- tetragonal BiOCl: BLYP (remark: it relaxed far from the starting structure) a 3.953 Å, cell parameter along the c axis 12.603 Å; vs experimental value: a = 3.887, c = 7.354 Å (diffraction)
- CsHoZnTe3 [Cmcm, no. 63]: HSE06+D3 cell volume per atom 33.4 Å³/atom; vs experimental value: volume 35.31 Å³/atom (153 K, diffraction)
- spinel ZnGa2O4: r2SCAN calculated energy band gap 3.17 eV
- rock salt VO: PBE0 μ_spin(V) 2.16 μ_B
- Ge, based on the r2SCAN crystal structure: QSGW with the vertex calculated minimum vertical gap between the valence and conduction bands 0.94 eV
- orthoferrite TbFeO3, based on the r2SCAN crystal structure: HSE06 (remark: on the structure from r²SCAN) ε∞ 5.01; vs experimental value: electronic permittivity 4.82 (orthorhombic perovskite, single crystal, along a, 300 K, infrared reflectivity fit)
- B1 CaS: RPBE a 5.787 Å; vs experimental value: a = 5.689 Å (rock salt, 298 K, X-ray diffraction)
- CsYZnSe3 [Cmcm, no. 63]: r²SCAN+rVV10 atomization energy per atom 4.15 eV per atom
- rhombohedral LaAlO3 [R-3c]: vdW-DF3-opt2 C33 389 GPa, C44 115 GPa, C66 90.8 GPa; vs experimental value: C33 411 GPa (Brillouin scattering and ultrasound), C44 121 GPa (Brillouin scattering and ultrasound), C66 93 GPa (Brillouin scattering and ultrasound)
- BeAl2O4 [Pnma, no. 62], based on the r2SCAN crystal structure: AFQMC, under hydrostatic pressure (remark: in a supercell of 28 atoms, carried to the infinite crystal by the RPA) incompressibility 230 GPa; vs experimental value: bulk modulus 240 GPa (chrysoberyl, single crystal, 298 K, adiabatic)
- cubic perovskite RbCoF3: LAK μ_spin(Co) 2.64 μ_B; vs experimental value: RbCoF3 (phase not stated): ordered moment 3 μB (for Co, 4.2 K)
- B2 YMg [Pm-3m, no. 221]: rev-vdW-DF2 a 3.776 Å; vs experimental value: a = 3.789 Å (diffraction)
- LuAg2 [I4/mmm, no. 139]: r²SCAN+D3 enthalpy of formation -0.31 eV per atom
- γ-Ni31Si12: RPBE a 6.724 Å, cell parameter along the c axis 12.406 Å; vs experimental value: a = 6.671, c = 12.288 Å (hexagonal, X-ray diffraction)
- CsNbB2O6 [Pmn2_1, no. 31]: PBE enthalpy of formation -2.52 eV per atom
- witherite (BaCO3) [Pnma, no. 62]: PBE0 calculated energy band gap 7.05 eV